First-principles data

PW91 run on CoSbS (cobalt antimony sulfide) (No. 198) finished: mean atomic volume = 17 Å3/atom; vs experiment: CoSbS (Pmn21): volume = 17.15 Å³/atom (diffraction)
DFT-PBE run on SnGeSiN₄ (No. 6), under biaxial strain of -3.6% in the (100) plane finished: computed E_gap = 1.7 eV
DFT (LDA) run on PbGe₃ (No. 115) finished: E_form = 0.2 eV atom⁻¹
GFN1-xTB (tight binding) run on ordered W₀.₅Mo₀.₅Se₂ (No. 187), under biaxial strain of +1% in the (0001) plane finished: effective mass of electrons = 0.99 mₑ
SevenNet-l3i5 (machine-learned potential) run on ScInGa₂O₆ (No. 146) finished: mean atomic volume = 11 Å3/atom
DFT-PBE run on TaSnS4, sheet finished: lattice parameter a = 3.565 Å, lattice parameter b = 6.516 Å, ⟨dNN⟩ = 2.500 Å, distance between the outermost atomic planes = 2.881 Å, distance from tin to the closest atom in its first coordination shell = 2.616 Å, first-shell Sn bond distance (max.) = 2.662 Å
DFT-r2SCAN run on CrVPt₂Cd₂ (No. 8) (remark: doubtful: it includes the strain energy of another functional's geometry) finished: E_form = -0.1 eV atom⁻¹
DFT-PBEsol run on CdMg3S2Se2 (Cmm2), +1.5% biaxial strain in the (001) plane, other dimensions held finished: ⟨dNN⟩ = 2.520 Å, distance from selenium to the closest atom in its first coordination shell = 2.581 Å, first-shell Se bond distance (max.) = 2.638 Å
DFT (LDA) run on CaNi₅ (No. 191) (remark: doubtful) finished: mean atomic volume = 13 Å3/atom
DFT-HSE06 run on Ca₃VO₄ (No. 221) finished: maximum spin magnetic moment on a single atom = 2.358 μ_B
DFT (LDA) run on bct tin (No. 139) finished: mass density = 7.700 g/cm3, ⟨dNN⟩ = 3.228 Å, lattice parameter a = 3.884 Å, c-axis lattice parameter = 3.394 Å, mean distance d_avg of the 10 nearest atoms from the Sn site = 3.262 Å; vs experiment: a = 3.182, c = 5.831 Å (diffraction); Sn (white tin, I41/amd): density = 7.3 g/cm³ (293 K)
r2SCAN+rVV10 run on ordered Ge₀.₂Sn₀.₈C (No. 160) (remark: doubtful: it includes the strain energy of another functional's geometry) finished: E_form = 1.0 eV atom⁻¹